Calculated properties

1. TiZrPb2O6 (01-12) surface in R3m, rhombohedral: DFT-r2SCAN (remark: perhaps lowered by a distortion) surface energy σ 0.98 J/m^2
2. Ca3SrO4 in Pm-3m, cubic: DFT-r2SCAN ΔE_f -3.11 eV/atom
3. YTbSe2 in R-3m, rhombohedral: DFT-r2SCAN bulk modulus B_0 86 GPa
4. Sn2As5 in P-1, triclinic: DFT-r2SCAN bulk modulus B_0 37 GPa
5. AlZnAsSe in Pmm2, orthorhombic, temperature: 300: Boltzmann equation in r2SCAN+rVV10 r²SCAN+rVV10 κ_l,avg at T = 300 K 16.7 W/mK, smallest principal value of the lattice thermal conductivity tensor at 300 K from the Boltzmann transport equation with r²SCAN 14.51 W/mK, lattice thermal conductivity anisotropy ratio κ_max/κ_min at 300 K (BTE, r2SCAN) 1.38, mean fractional phonon linewidth at T = 300 K from r²SCAN Boltzmann transport calculations 0.98 %, off-diagonal fraction κ_OD/κ_L at 300 K (BTE, r2SCAN) 0.28 %
6. KCuO2 in Immm: r2SCAN+U V/N 17.2 Å^3/atom; vs measured: KCuO2 (Cmcm): volume 17.39 Å³/atom (diffraction)
7. Ge3SiS8 in C2, monoclinic: a fit to the RPA's screening (on r2SCAN's bands) range-separation parameter 1.22 Å⁻¹
8. Ti3Y2O9 in P2_12_12_1, orthorhombic: DFT-r2SCAN ΔE_f -3.54 eV/atom
9. Mn6Ti5Ge7O30 in P-1: r2SCAN+U bulk modulus B_0 112 GPa
10. Ga2CoLi4 in R-3m, rhombohedral: DFT-r2SCAN elastic shear modulus 32 GPa, E 76 GPa
11. CuAsTe2 in Cc, monoclinic: r2SCAN+rVV10 crystal density 5.92 g/cm³, E_coh per atom 2.99 eV/atom
12. ThLa3Si8 in P6/mmm, hexagonal, spin-orbit: if heavy: Eliashberg theory (on r2SCAN's linear response, with PBEsol's spin-orbit correction) isotropic Eliashberg T_c 9.5 K, T_c (anisotropic Eliashberg, r2SCAN, any SOC correction included) 10.0 K, electron-phonon coupling constant λ 0.90, ω_log (r2SCAN, with any SOC correction) 17.9 meV, electronic heat capacity coefficient calculated with r2SCAN, after any correction for spin-orbit interaction 34.68 mJ/(mol K²), clean-limit London penetration depth (r2SCAN, with any spin-orbit correction) 52 nm
13. LaSiI in P-3m1, (0001) surface: DFT-r2SCAN surface energy σ 0.02 J/m^2
14. Nb2Sc2C3 in P4/mmm, tetragonal: DFT-r2SCAN bulk modulus B_0 210 GPa
15. Ga2AgNaTe4 in I-42m, tetragonal: r2SCAN+rVV10 elastic shear modulus 9 GPa, E 25 GPa
16. AuBiTe2 in R3m, rhombohedral: DFT-PBEsol V/N 32.3 Å^3/atom
17. CaPo (20-23) surface in P6_3/mmc, hexagonal: DFT-r2SCAN surface energy σ 0.51 J/m^2
18. TaInBa2O6 (210) surface in Fm-3m, cubic: DFT-r2SCAN surface energy σ 1.38 J/m^2
19. Mg2La8P3S6 in P2/m, monoclinic: r2SCAN+rVV10 crystal density 5.12 g/cm³, formation energy ΔE_cp relative to the most competing phases 24 meV/atom, E_coh per atom 5.57 eV/atom, DOS(E_F) 0.43 per eV per atom
20. Be9Si3N10 in Pm, monoclinic: r2SCAN+rVV10 total magnetic moment per atom 0.00 μB per atom
21. Mo3WSe8 in P6_3/mmc, hexagonal: HSE06+D3 ΔE_f -0.73 eV/atom
22. Al2Ga3ZnAs6 (116) surface in P-4m2, tetragonal: DFT-r2SCAN surface energy σ 0.74 J/m^2
23. Sn5BaS6 in Pmn2_1, orthorhombic, temperature: 600, bands: hse06, carriers: holes, doping: 19: phonons at Γ and the response to a field (r2SCAN+rVV10) effective phonon energy for polar optical scattering 20 meV
24. arsenopyrite (FeAsS): r2SCAN+rVV10 crystal density 6.39 g/cm³, formation energy ΔE_cp relative to the most competing phases -36 meV/atom, E_coh per atom 4.09 eV/atom; vs measured: density 6 g/cm³ (arsenopyrite, specific gravity)